First-principles data

r2SCAN gives a two-dimensional crystal of ordered Zr0.5Ti0.5Te2 [P2/m] (1 monolayer) (remark: doubtful: the k-mesh, or the interpolation on it, may be too coarse) a N(E) within ~0.2 eV of EF of 0.284 states/eV per atom.
r2SCAN gives the (110) surface of CuInTe2 [I-42d] (6.7 Å film) an electron affinity χ of 4.35 eV.
PBEsol gives hcp Mn [P6_3/mmc] a calculated energy gap of 0.00 eV. In experiments on Mn (phase not stated), the band gap is 0 eV (a metal, no gap).
PBEsol gives neutral Vac_W in δ-WN (W-rich case, periodic cell with 36 atoms) a defect formation enthalpy ΔHf of -2.67 eV.
PBE gives the (110) surface of cubic SrF2 [Fm-3m] (10.4 Å film) a calculated energy gap of 5.44 eV.
r2SCAN gives Hf_Zr in ZrOs2 [P6_3/mmc] (1/12 substitution) a N(E) within ~0.4 eV of EF of 0.851 states/eV per atom.
PET-MAD-S 1.6+D3(BJ) (machine-learned potential) predicts that a two-dimensional crystal of MgPb3I8 [P2/m] (N = 2 layers) has a cleavage energy Ecl of 0.18 J/m2.
LDA gives neutral Vac_O (next to 6 Mg) in ordered Mg0.6Zn0.4O [R-3m] (40-atom supercell, elemental reference states) (remark: doubtful: it includes the strain energy of another functional's geometry) a defect formation enthalpy ΔHf of 7.39 eV.
PBE+D3 predicts that a (100) thin film of InGa2P2As (slab thickness of about 8 Å, indexed in the ordered cell, As atoms nearest the surface replaced with N) has an electron affinity χ of 4.22 eV.
PBE predicts that Mg3Al2S6 [Pnnm] has an E_f of -1.26 eV atom⁻¹.
PBE gives the MnNiTe2 (10-10) surface [P-3m1] (film thickness 3.5 Å) a N(E) within ~0.2 eV of EF of 0.698 states/eV per atom, a spin polarization P close to the Fermi level of -23.61 % and a highest spin moment of any atom of 3.938 μ_B.
PBE predicts that Na2LiCo3O6 [C2/m] has a smallest interatomic separation of 1.932 Å.
PBE predicts that the (11-20) surface of AlBN2 [P3m1] (7.2 Å film) has an electron affinity χ of 2.52 eV.
r2SCAN predicts that YRe2GeC [Cmcm] has a calculated density of 11.29 g/cm³, a mean nearest-neighbour distance of 2.213 Å, a cell length a of 3.982 Å, a lattice parameter b of 10.86 Å, a c-axis length of 7.430 Å and a mean separation ⟨d⟩ between germanium and its 6 closest neighbors of 2.524 Å.
PET-OMat-S (machine-learned potential) predicts that Zn4S3Te [P3m1] has an elastic stiffness c44 of 24.98 GPa, a VRH Poisson's ratio of 0.291, a longitudinal sound speed in the polycrystalline material of 4.622 km/s, a S-wave velocity of the polycrystalline material of 2.509 km/s and a ΘD (elastic) of 295.7 K.
optB88-vdW gives the Ta3Ti (110) surface [Fm-3m] (film thickness 9.3 Å) an electron work function of 4.35 eV.
PBE+rVV10L predicts that In4Al3GaS4Se4 [Pm] (remark: doubtful: it includes the strain energy of another functional's geometry) has a ΔH_mix relative to InGaSSe (Pm) and InAlSSe (Pm) of -1.816 meV atom⁻¹.
RPBE+U predicts that a two-dimensional crystal of ordered CrCl1.5Br1.5 (remark: doubtful) has an effective mass of electrons of 6.67 m_0.
PBEsol gives the (11-20) surface of InGaN2 [P3m1] (5.0 Å film) a calculated energy gap of 0.64 eV. In the lab, In0.5Ga0.5N (alloy, wurtzite, P63mc) shows a band gap of 1.75 eV (film, 295 K, optical absorption).
PBE gives Ba2Pb2ZrNb3O12 [I4mm] a N(E) within ~0.4 eV of EF of 0.284 states/eV per atom.
r2SCAN predicts that the NiIn2 (101) surface [I4/mcm] (film thickness 4.2 Å) (remark: doubtful) has a N(E) within ~0.2 eV of EF of 0.789 states/eV per atom.
LDA predicts that the RuCoNiCu (100) surface [I-4m2] (film thickness 5.3 Å) (remark: doubtful: it includes the strain energy of another functional's geometry) has a surface energy σ of 2.94 J/m2.
PBE gives AuInGa [F-43m] (remark: doubtful) a N(E) within ~0.4 eV of EF of 0.298 states/eV per atom.
PBE predicts that TiNb5C3N3 [Cm] has a K0 of 285 GPa.